First-principles data

* Zr3NbC4 [No. 12]: PBEsol volume 12 Å³ per atom
* NiRhP [P4/nmm]: r2SCAN volume 12 Å³ per atom
* La2TlIn [No. 123]: r2SCAN volume 31 Å³ per atom
* Pd3CuGa [No. 63]: r2SCAN volume 14 Å³ per atom
* BaBeSiO4 [No. 8]: r2SCAN volume 14 Å³ per atom
* Bi3Te2Se2 [No. 12]: r2SCAN+rVV10 volume 33 Å³ per atom
* Mg4Pd5Sb4 [P-43m]: r2SCAN+rVV10 volume 19 Å³ per atom
* cubic perovskite strontium metasilicate: HSE06 volume 10 Å³ per atom [measured: SrSiO3 (C2/c): volume = 14.87 Å³/atom (293 K, diffraction)]
* K4Hf5O12 [P-3m1]: r2SCAN+rVV10 volume 14 Å³ per atom
* KLaGeSe4 [No. 4]: r2SCAN+rVV10 volume 29 Å³ per atom
* TlDySe2 [R-3m]: r2SCANh volume 29 Å³ per atom
* FeVTe2 [No. 156]: r2SCAN+rVV10 volume 26 Å³ per atom